Calculated properties

compound & symmetry & case & method & cell volume per atom [Å^3/atom] & experiment \\
\hline
Na2AuCoO4 & Pm & +2% biaxial strain in the (100) plane & PBEsol & 14.5 & - \\
Al2 Ga2 Se1 Te5 & P1 & - & HSE06 & 30.9 & - \\
silver lithium iridium hydride AgLi$_2$IrH$_6$ & P$\bar{3}$m1 & -1% biaxial strain in the (0001) plane & HSE06 & 10.6 & - \\
Mn-W-Cr compound MnWCr$_4$ & Pmma & - & PBEsol & 12.2 & - \\
OsO4 & I-42m & - & HSE06+D3 & 17.7 & OsO4 (C2): volume = 16.43 Å³/atom (diffraction) \\
Cd1 Ga1 Li1 Se4 Zn1 & I$\bar{4}$ & +2.25% biaxial strain in the (110) plane & HSE06 & 25.3 & - \\
nickel platinum silicide NiPt$_3$Si$_8$ & Pm$\bar{3}$m & - & PBEsol & 15.3 & - \\
magnesium manganese niobium oxide MgMn$_2$NbO$_6$ & P1 & - & HSE12 & 10.9 & - \\
Cu-Ir-In compound Cu$_3$IrIn$_8$ & Pm$\bar{3}$m & - & r²SCAN & 21.0 & - \\
Cu4 Pb4 S1 Se4 Te1 & P$\bar{1}$ & +2.4% biaxial strain in the (100) plane & PBEsol & 22.8 & - \\
ordered InAs$_{0.5}$P$_{0.5}$ & P4/mmm & - & r²SCAN & 21.9 & - \\
vanadium telluride VTe$_5$ & Cmcm & - & rVV10 & 32.4 & - \\